- tetragonal Ni3Pt2Fe4Mn in P4mm: PET-OMat-S (machine-learned potential) G_VRH 87.80 GPa, VRH Young's modulus 227.0 GPa, elastic stiffness c11 321.3 GPa, elastic stiffness c12 53.02 GPa, elastic stiffness c13 157.0 GPa, elastic stiffness c33 278.5 GPa
- SnZrO3 in Pm-3m, at 5 GPa: BLYP G_VRH 75.71 GPa, VRH Young's modulus 197.5 GPa, elastic stiffness c11 312.1 GPa, elastic stiffness c12 95.83 GPa, elastic stiffness c44 59.43 GPa
- rhombohedral SmLuTe2 in R-3m: PET-OMat-S (machine-learned potential) G_VRH 22.26 GPa, VRH Young's modulus 59.54 GPa, elastic stiffness c11 88.77 GPa, elastic stiffness c12 36.45 GPa, elastic stiffness c13 56.35 GPa, elastic stiffness c33 74.49 GPa
- cubic SnSiO4 in F-43m: rigid-ion Morse (force field) G_VRH 23.35 GPa, VRH Young's modulus 64.88 GPa, elastic stiffness c11 113.3 GPa, elastic stiffness c12 89.60 GPa, elastic stiffness c44 36.68 GPa
- orthorhombic Al2Ga3N2Sb3 in Imm2: PET-MAD-S 1.6 (machine-learned potential) G_VRH 36.27 GPa, VRH Young's modulus 93.75 GPa, ν_VRH 0.292, longitudinal sound speed in the polycrystalline material 4.794 km/s, isotropic aggregate VS 2.596 km/s, Debye temperature derived from elastic moduli 316.4 K
- monoclinic In4P3As in Cm: GFN1-xTB (tight binding) G_VRH 21.97 GPa, VRH Young's modulus 59.09 GPa, ν_VRH 0.345, estimated Vickers hardness (empirical correlation) 3.317 GPa, longitudinal sound speed in the polycrystalline material 4.381 km/s, isotropic aggregate VS 2.131 km/s
- MgCd3Zn2S6 in P3m1: PET-OMat-S+D3(BJ) (machine-learned potential) G_VRH 20.20 GPa, VRH Young's modulus 54.72 GPa, elastic stiffness c11 88.95 GPa, elastic stiffness c12 50.37 GPa, elastic stiffness c13 43.74 GPa, elastic stiffness c33 111.2 GPa
- orthorhombic germanium(II) telluride in Pnma: rev-vdW-DF2 G_VRH 25.84 GPa, VRH Young's modulus 59.60 GPa, ν_VRH 0.153; vs expt.: GeTe (R3m): shear modulus 20 GPa (resonant ultrasound spectroscopy at room temperature); GeTe (rhombohedral, R3m): Young's modulus 58.5 GPa (ceramic, 300 K, derived from ultrasonic sound velocities), Poisson's ratio 0.25 (ceramic, 300 K, derived from ultrasonic sound velocities)
- trigonal CdPb2S3 in P-3m1: RPBE G_VRH 23.36 GPa, VRH Young's modulus 61.26 GPa, elastic stiffness c11 80.75 GPa, elastic stiffness c12 41.05 GPa, elastic stiffness c13 39.59 GPa
- cubic sodium hexafluoroarsenate(V) in Fm-3m, on the lattice of NaSbF6: PBE G_VRH 4.28 GPa, VRH Young's modulus 11.17 GPa, elastic stiffness c11 23.71 GPa, elastic stiffness c12 2.49 GPa, elastic stiffness c44 2.08 GPa
- cubic trilithium bismuthide: LDA G_VRH 27.06 GPa, VRH Young's modulus 63.97 GPa, elastic stiffness c11 48.28 GPa, elastic stiffness c12 26.16 GPa, elastic stiffness c44 48.49 GPa
- monoclinic Al2Ga2GeO8 in C2/m: MACE-MPA-0+D3(BJ) (machine-learned potential) G_VRH 87.10 GPa, VRH Young's modulus 220.0 GPa